First-principles data

When TaRuBe2 (space group Fm-3m) is calculated with r2SCAN, the formation energy is -0.2 eV per atom. We ran r2SCAN on L12 ScPt<sub>3</sub> (space group Pm-3m, no. 221) and found that its shear modulus is 97 GPa and its Young's modulus is 254 GPa. We ran r2SCAN on alpha-Ta<sub>5</sub>Si<sub>3</sub> and found that its shear modulus is 146 GPa and its Young's modulus is 362 GPa. We ran G0W0@r2SCAN (with r2SCAN's spin-orbit coupling added) on Ag<sub>2</sub>Hg<sub>2</sub>SiSe<sub>3</sub>S<sub>2</sub> (space group C2, no. 5) and found that its computed least direct gap by G0W0 with spin-orbit coupling is 1.25 eV and its computed excess of the least direct gap over the band gap by G0W0 with spin-orbit coupling is 0.04 eV. When K<sub>2</sub>SiO<sub>3</sub> (space group Cmcm, no. 63) is calculated with r2SCAN, the volume is 17 Å³ per atom. In experiments on K2SiO3 (P21/c), the volume is 16.80 Å³/atom (diffraction). We ran PBEsol on a (131) slab of Ti<sub>3</sub>Al<sub>6</sub>Ge (space group Cmmm, no. 65) and found that its work function is 4.2 eV. When Zr<sub>2</sub>Fe<sub>3</sub>Al (space group P6<sub>3</sub>/mmc, no. 194) is calculated with r2SCAN, the density is 6.83 g/cm³, the energy above competing phases is -8 meV/atom, the cohesive energy is 5.14 eV/atom and the states at Fermi level is 0.57 per eV per atom. When a (10-11) slab of HfTi<sub>2</sub> (space group P6/mmm, no. 191) is calculated with r2SCAN, the work function is 3.9 eV.